Formula, Space group, System, lab value, Method, Remark, Result
GaCuClBr3, #1, -, -, DFT-HSE06, -, electron effective mass 0.44 mₑ
C20H12F2N4O4, #9, -, -, MVS, "doubtful: the cells may differ in a second way, such as a distortion that only some of them made, so their differences needn't come from the stated change", mh* (harmonic average over directions) 8.551 mₑ
Xe, #225, -, -, HSE06+D3, -, volume 72.0 Å³/atom
B-V2O5, C2/c, -, "V2O5 (Pmmn): smallest direct gap 2.3 eV (powder, diffuse reflectance)", sX-LDA, -, calculated smallest valence-to-conduction band gap at the same k-point 2.643 eV
Sn3Si2, #166, 1.5 GPa, -, DFT-PBEsol, -, volume 27.7 Å³/atom
AuIrF6, #148, -, -, LC-ωPBE, doubtful, calculated E_gap 6.51 eV
AlInPAs, #156, +3% strain applied along the [1-100] axis, -, r2SCAN+D3(BJ), -, volume 24.2 Å³/atom
Mg2As2O7, #2, -, -, DFT (LDA), -, mh* (harmonic average over directions) 3.705 mₑ
Cu5NiPt4, #123, -, -, EAM (force field), doubtful: it relaxed to a cell whose proportions differ from the given one's by over 8%, Hill shear modulus 51.37 GPa; Young's modulus (Voigt–Reuss–Hill average) 140.4 GPa; C11 260.4 GPa; C12 113.8 GPa; C13 157.3 GPa; C33 207.4 GPa
beta-TaLi3O4, -, -, smallest direct gap 4.85 eV (diffuse reflectance), revTPSS, -, calculated E_gap 4.66 eV
AlIn3P2Sb2, #35, -, -, DFT-r2SCAN, -, unit-cell parameter a 8.608 Å; length of lattice vector b 8.688 Å; lattice constant c 6.138 Å; crystal density 4.897 g/cc; mean NN distance 2.554 Å
PbO2, #62, +3% strain applied along the [010] axis, -, BEEF-vdW, "doubtful: the average over energy may be far from the value at the Fermi level itself, and can even change the other way", average DOS within approximately ±0.4 eV of the Fermi level 0.563 states/eV per atom
Al2TeS, #123, -, -, WC, -, enthalpy of formation -0.40 eV atom⁻¹
InNiPtMg, #216, "+2% [111] uniaxial strain, lateral dimensions fixed", -, DFT-r2SCAN, -, average DOS within approximately ±0.2 eV of the Fermi level 0.512 states/eV per atom; average electron speed at the Fermi level 6.706 10⁵ m/s; E(ε) − E(0) 4.074 meV atom⁻¹; axial stress under uniaxial loading (tensile positive) 4.222 GPa
PtPdLaGe2, #119, -, -, DFT-PBEsol, -, enthalpy of formation -0.90 eV atom⁻¹
NiV, #221, -, -, DFT (LDA), doubtful; without LO-TO splitting, maximum zone-center phonon frequency (no LO-TO splitting) 148 cm⁻¹
Ga2Ni4FeMn, #123, +3% strain applied along the [001] axis, -, HISS, doubtful: it relaxed to a cell whose proportions differ from the given one's by over 8%, volume 12.2 Å³/atom
Al3GaP2Sb2, #38, -1% strain applied along the [001] axis, -, DFT-r2SCAN, -, electron effective mass 0.19 mₑ
Kr, #194, -, "Kr (solid, Fm-3m): band gap 11.7 eV", MS-B86bl, -, calculated smallest valence-to-conduction band gap at the same k-point 8.428 eV
SnSiO4, #65, -, -, MACE-MPA-0 (machine-learned potential), -, volume 10.2 Å³/atom
La4Mg3Ge, #123, (110) plane strained biaxially by +1.5%, -, DFT-r2SCAN, -, volume 30.8 Å³/atom
Pt3Ni4Cu, I4/mmm, at 10 GPa, -, DFT-r2SCAN, doubtful, volume 12.1 Å³/atom
Fe15Pt, #221, -, -, DFT-PBEsol, -, net magnetization 2.23 μ_B/atom
CaCN2, #194, -, -, DFT-r2SCAN, -, C13 55.76 GPa; C33 218.5 GPa; C44 4.66 GPa; Poisson's ratio (Voigt–Reuss–Hill average) 0.389